Computed values

* GeCO4 (space group No. 9): MACE-MPA-0 (machine-learned potential) ΔHf -1.3 eV per atom
* Ca2VTeO6 (space group C2/m): GGA-PBE mean atomic volume 13 Å^3/atom
* Ca2TiNbO6 (space group No. 123), fixed Sr2TiNbO6 cell: GGA-PBEsol electronic DOS in a window of about ±0.2 eV centered on the Fermi energy 0.205 states/eV per atom
* Ba3ZrTi2O9 (space group No. 25), at 16 GPa: GGA-PBE calculated bandgap 2.2 eV
* Ce2SnO6 (space group No. 164): GGA-PBEsol mean atomic volume 12 Å^3/atom
* Pb2SSe (space group P4/mmm): HSE06@PBE calculated bandgap 0.5 eV [observed: PbS0.5Se0.5 (alloy, Fm-3m): band gap 0.33 eV (300 K)]
* HfSSe (space group No. 164): GW (G0W0 from PBE) calculated min. direct gap 2.407 eV
* TiNiSi2 (space group P4/mmm), -0.75% biaxial strain in the (010) plane: GGA-PBEsol mean atomic volume 12 Å^3/atom
* Bi2Te3, sheet: PET-OMat-S+D3(BJ) (machine-learned potential) (remark: without LO-TO splitting) highest optical phonon frequency at Γ 148 cm-1
* LiH4CoO4 (space group No. 2): rVV10 ρ 3.097 g/cc, mean nearest-neighbor separation 1.193 Å, lattice parameter along the a axis 2.862 Å, cell parameter along the b axis 5.008 Å, c-axis length 5.148 Å, mean distance between the lithium site and the 4 closest atoms 2.061 Å
* Ga2NP (space group No. 160), -0.8% uniaxial deformation along [0001]: GGA-PBEsol average lateral strain 0.186 %
* Ca2TiRuO6 (space group P4/mmm), on the lattice of Sr2TiRuO6: HSE06 hybrid DFT calculated bandgap 0.0 eV
* Cs2LaTa2O8 (space group No. 123), -1.6% uniaxial deformation along [100]: GGA-PBE c-axis length 15.51 Å, ρ 6.353 g/cc, mean nearest-neighbor separation 2.310 Å, smallest first-neighbour distance of cesium 3.239 Å, first-shell Cs bond distance (max.) 3.346 Å, average lateral strain 0.302 %
* Mn3SnN (space group No. 166), +1.5% (0001) biaxial strain: PET-OMat-S (machine-learned potential) (remark: doubtful) strain energy per atom 1.815 meV/atom, average in-plane normal stress (+ tensile, − compressive) 1.495 GPa
* WS2 (space group No. 194), +3.6% (0001) biaxial strain: PET-OMat-S+D3(BJ) (machine-learned potential) mean atomic volume 19 Å^3/atom [observed: unstrained WS2 (P63/mmc): volume 17.68 Å³/atom (diffraction)]
* GaAl5As6 (space group No. 156): GGA-PBE lowest zone-centre optic mode frequency (negative when imaginary) 42.95 cm-1